Zr₂AgAl₃ (space group R3̄m)
functional: DFT-r2SCAN
enthalpy of formation: -0.50 eV per atom

CsRb₂As (space group Fm3̄m)
functional: PBEsol+D3(BJ)
electron effective mass m*: 0.15 m_e

Ge₂Sn₃Si₂C (space group Amm2)
functional: DFT-PBEsol
D(E) averaged from about 0.4 eV below to about 0.4 eV above EF: 0.297 states/eV per atom
max. Γ phonon freq. (computed cell): 491.4 cm^-1

MgZnSe₂ (space group R3m)
functional: optPBE-vdW
mean atomic volume: 25.4 A^3/atom

WMoSn (space group I4/mmm), biaxial ε∥ = +0.5%, (001) plane
functional: DFT-HSE06
D(E) averaged from about 0.2 eV below to about 0.2 eV above EF: 0.227 states/eV per atom
energy relative to the unstrained structure: 0.993 meV per atom
mean in-plane stress σ∥ (positive = tensile): 1.829 GPa

Ca₂PdSe (space group R3̄m)
functional: WC
electron effective mass m*: 0.11 m_e

Ga₃PNSb (space group Cm)
functional: mBEEF
remark: doubtful: it includes the strain energy of another functional's geometry
mixing energy relative to Ga₃P₂Sb and Ga₃N₂Sb in the Cm structure: 162.4 meV per atom

K₄Br₂IClF₄ (space group Amm2)
functional: DFT-PBEsol
electron effective mass m*: 1.01 m_e

cubic Ca2Sn (space group Fm-3m)
functional: M08-SO
calculated bandgap: 2.74 eV
measured: Ca2Sn (Pnma): band gap 0.9 eV (298 K, from conductivity slope or optical absorption edge, not stated which)

HfNH (space group F4̄3m)
functional: DFT-PBEsol
mean atomic volume: 10.0 A^3/atom

ScZn₅ (space group F4̄3m)
functional: DFT-HSE06
remark: without LO-TO splitting
highest Γ-point phonon frequency: 276 cm^-1

LaTiAu2Ga (space group I-4m2)
functional: DFT-PBEsol
D(E) averaged from about 0.2 eV below to about 0.2 eV above EF: 0.786 states/eV per atom
Voigt–Reuss–Hill shear modulus: 25.16 GPa
VRH Young's modulus: 70.04 GPa
second-order elastic constant C11: 122.3 GPa
second-order elastic constant C12: 95.47 GPa
second-order elastic constant C13: 101.1 GPa

Ca₃CoO₆ (space group C2/m)
functional: SevenNet-0 (machine-learned potential)
mean atomic volume: 12.5 A^3/atom

FrCdCl₃ (space group Pm3̄m), shear strain of +1.5% between the [110] and [001] directions
functional: DFT-PBEsol
static dielectric constant ε0: 11.4

Cd₃Mg₂STe₄ (space group Imm2)
functional: PET-OMAD-S (machine-learned potential)
Voigt–Reuss–Hill shear modulus: 12.77 GPa
VRH Young's modulus: 34.68 GPa
polycrystalline Poisson's ratio ν (Hill average): 0.358
aggregate compressional wave velocity VP: 3.447 km/s
polycrystalline transverse sound velocity: 1.622 km/s
θD from elastic constants: 171.6 K

TaIrGe (space group F4̄3m), lattice parameters set to TaIrSi values
functional: RS-DDH
calculated bandgap: 1.26 eV
measured: unstrained TaIrGe (cubic half-Heusler (LiAlSi-type), F-43m): band gap 1.64 eV (ceramic, 300 K, UV-vis diffuse reflectance)

LiAuO₂ (space group C2/m)
functional: DFT-HSE06
average distance from the Li site to its 6 nearest neighbors: 2.240 Å

LiCu₂N₂ (space group I4/mmm)
functional: DFT-r2SCAN
D(E) averaged from about 0.2 eV below to about 0.2 eV above EF: 0.211 states/eV per atom

Pd₃Al (space group I4/mmm)
functional: DFT-PBEsol
bulk elastic modulus: 190 GPa

TaV3O10 (space group P1)
functional: DFT-PBEsol
mean atomic volume: 10.7 A^3/atom

Mg2GeO4 (space group P-3m1)
functional: rigid-ion Morse (force field)
bulk elastic modulus: 108 GPa
measured: Mg2GeO4 (Pnma): bulk modulus 124.6 GPa (powder, synchrotron XRD in a diamond-anvil cell)

beta-wolfram, -0.5% [110] uniaxial strain
functional: DFT-HSE06
mean atomic volume: 16.0 A^3/atom
measured: unstrained W (Pm-3n): volume 16.42 Å³/atom (diffraction)

Mg₆SSe₂Te₃ (space group Pm), biaxial ε∥ = +1.2%, (100) plane
functional: PET-OMAD-S (machine-learned potential)
mean atomic volume: 29.1 A^3/atom

ZrAuIn (space group P6₃/mmc)
functional: DFT-PBEsol
mean atomic volume: 20.0 A^3/atom

CaYAgGa (space group F4̄3m)
functional: DFT-PBEsol
remark: without LO-TO splitting
highest Γ-point phonon frequency: 196 cm^-1

ScPdZnSn (space group F-43m)
functional: optB86b-vdW
enthalpy of formation: -0.58 eV per atom

lithium fluoride (space group I4/mmm)
functional: r2SCAN+rVV10
remark: without LO-TO splitting
highest Γ-point phonon frequency: 476 cm^-1
measured: LiF (Fm-3m): highest zone-centre phonon 305.2 cm⁻¹

Ga₂Al₂N₃P (space group Cmm2)
functional: DFT-r2SCAN
enthalpy of formation: -0.75 eV per atom

zinc blende cobalt mononitride, at 9 GPa
functional: AM05
D(E) averaged from about 0.2 eV below to about 0.2 eV above EF: 0.680 states/eV per atom
mean magnitude of the group velocity on the Fermi surface: 5.200 10⁵ m/s

Ga₅NP₄ (space group I4̄)
functional: DFT (LDA)
remark: doubtful: the result may owe much to the strain of another method's geometry
calculated bandgap: 1.27 eV

Mg3CdSSeTe2 (space group Cm), at 3 GPa
functional: DFT-HSE06
calculated Eg (direct): 2.504 eV

AgAlSnS4 (space group I-4), -0.8% biaxial strain in the (001) plane
functional: GLLB-SC
calculated bandgap: 3.23 eV